Calculated properties

Task: estimate the PET-MAD-S 1.6+D3(BJ) (machine-learned potential) result for GaAl3As3Sb (R3m).
Answer: atomic volume 24.1 A^3/atom

Q: What does PET-OMAD-S (machine-learned potential) give for B2 MgLa (Pm-3m) (-3% biaxial strain in the (001) plane)?
A: The atomic volume is 30.0 A^3/atom.
Experiment gives unstrained MgLa (Pm-3m) a volume of 31.29 Å³/atom (diffraction).

Q: What does WC give for AlCoMoTi (Pmmm)?
A: The atomic volume is 13.7 A^3/atom.

Task: estimate the PBE+U result for InCuGa2O4 (P-6m2).
Answer: atomic volume 12.3 A^3/atom

Q: What does PBEsol give for gamma-In2Se3 (P61)?
A: The atomic volume is 28.7 A^3/atom.
When it is measured, the volume is 28.22 Å³/atom (diffraction).

Q: What does PBEsol give for AgLi3 (I4/mmm)?
A: The atomic volume is 16.1 A^3/atom.

Task: estimate the GFN1-xTB (tight binding) result for AlGa6N7 (C2/m) (+1% (100) biaxial strain) (remark: doubtful: it relaxed to a cell whose proportions differ from the given one's by over 8%).
Answer: atomic volume 11.5 A^3/atom

Task: estimate the SevenNet-l3i5 (machine-learned potential) result for Ga2AlN3 (P-3m1) (at 3 GPa).
Answer: atomic volume 9.2 A^3/atom

Task: estimate the EAM (force field) result for CoAg2Al (P3m1) (at 15 GPa).
Answer: atomic volume 13.9 A^3/atom

Q: What does PBE+D3(BJ) give for TaBiCa3O7 (I4mm)?
A: The atomic volume is 16.2 A^3/atom.

Task: estimate the optB88-vdW result for MoHfN2 (P-6m2).
Answer: atomic volume 12.7 A^3/atom

Q: What does PET-MAD-S 1.6 (machine-learned potential) give for Hf2CaBaO6 (Pm) ([010] axis strained uniaxially by +1.5%)?
A: The atomic volume is 14.3 A^3/atom.

Q: What does PET-OMat-S (machine-learned potential) give for Ag3CuNi2Sn2 (Amm2)?
A: The atomic volume is 16.4 A^3/atom.

Q: What does PBE give for In4Cu (C2/m) (pressure: 1.5 GPa)?
A: The atomic volume is 23.3 A^3/atom.

Q: What does PET-MAD-S 1.6+D3(BJ) (machine-learned potential) give for ordered MoS1.5Se0.5 (P-6m2) (P-6m2 configuration, 15% heteroatomic pairs)?
A: The atomic volume is 18.5 A^3/atom.

Task: estimate the PET-OMat-S (machine-learned potential) result for Mo2WN3 (P63/mmc) (-0.8% (0001) biaxial strain).
Answer: atomic volume 10.0 A^3/atom